Compound	Space group	System	Theory	Remark	Result	experiment
carbon	Fd-3m	(111) slab, H-terminated 12.3 Å slab	DFT-r2SCAN	-	IP 3.58 eV	-
MgGeCS	Pmm2	-	rSCAN	-	cell volume per atom 16.7 Å³ per atom	-
CdHgSSe	P3m1	-	PET-OMAD-S (machine-learned potential)	without LO-TO splitting	highest phonon wavenumber at q = 0 (without LO–TO splitting) 255 cm^-1	-
Al2CTe	R3m	(11-20) slab, 3.6 Å thin film	PET-OMAD-S (machine-learned potential)	-	surface formation energy 0.54 J/m²	-
ε-iron monosilicide	P213	point defect Co_Fe, 25% Co doping	LDA (VWN)	doubtful: the moment doesn't fit the electron count, so bands are partly filled on this k-mesh	net spin magnetisation per cell 1.944 μB; highest spin magnetic moment among all atomic sites 0.601 μB	-
Hf8BN3O4	R-3m	-	DFT-PBEsol	-	density ρ 13.73 g cm⁻³; average nearest-neighbour interatomic distance 2.240 Å; a 6.418 Å; lattice constant c 15.71 Å; mean B–neighbor distance (6 nearest neighbors) 2.223 Å; mean N–neighbor distance (6 nearest neighbors) 2.213 Å	-
Sn3Ge4C3	Cm	-	DFT (LDA)	-	calculated electronic band gap 0.00 eV	-
Ga2NAs	Cm	neutral point defect V_As (site 1 of 4), 32-atom simulation cell, with respect to the elemental phases	MACE-MPA-0 (machine-learned potential)	-	formation enthalpy 1.31 eV	-
GaSe	C2/m	-	rev-vdW-DF2	-	directionally averaged hole effective mass (harmonic mean) 0.286 m0	GaSe (phase not stated): hole mass 0.5 m_e (density-of-states, approximate value, p-type, Hall constant)
orthorhombic tungsten phosphide	-	-	DFT-PBE	-	cell volume per atom 14.7 Å³ per atom	volume 14.39 Å³/atom (diffraction)
ferroelectric lithium niobate	R3c	(11-20) slab, 10.4 Å thin film	HSE06@PBE	-	calculated electronic band gap 5.04 eV	bulk LiNbO3 (R3c): band gap 4.19 eV (ultraviolet reflectivity)
TaSi5C6	P3m1	neutral point defect Si_Ta, 48 atoms per supercell	DFT-PBE	-	density of states within about 0.4 eV of the Fermi energy 0.124 states/eV per atom	-